We ran GGA-PBEsol on YSeF in Pnma and found that its volume is 21.4 Å3/atom. Experimentally, YSeF (Pnma) has a volume of 21.28 Å³/atom (diffraction).

We ran r²SCAN on tetragonal MoCu₄ in #87 and found that its formation energy is 0.32 eV/atom.

We ran N12-SX on tetragonal HfTe in #109 and found that its calculated band gap E_g is 0.00 eV.

When trigonal FrLi₃S₂ in #164 is calculated with HSE, the calculated band gap E_g is 3.50 eV.

We ran LDA on orthorhombic Rb₂PdCl₃Br in #38 (remark: doubtful) and found that its electron effective mass m* is 0.92 m_e.

When orthorhombic Mo₅Pt in #65 is calculated with PET-OMat-S (machine-learned potential) (remark: without LO-TO splitting), the highest Γ-point phonon frequency is 228 cm⁻¹.

We ran HSE12 on tetragonal V₃Au₂ in #139 and found that its calculated band gap E_g is 0.00 eV.

We ran PET-OMat-S (machine-learned potential) on Mn4Zn3GaPb4 in Amm2 (remark: not the ground state) and found that its wavenumber of the lowest-lying optical phonon at the Brillouin zone centre (negative if imaginary) is 32.53 cm⁻¹.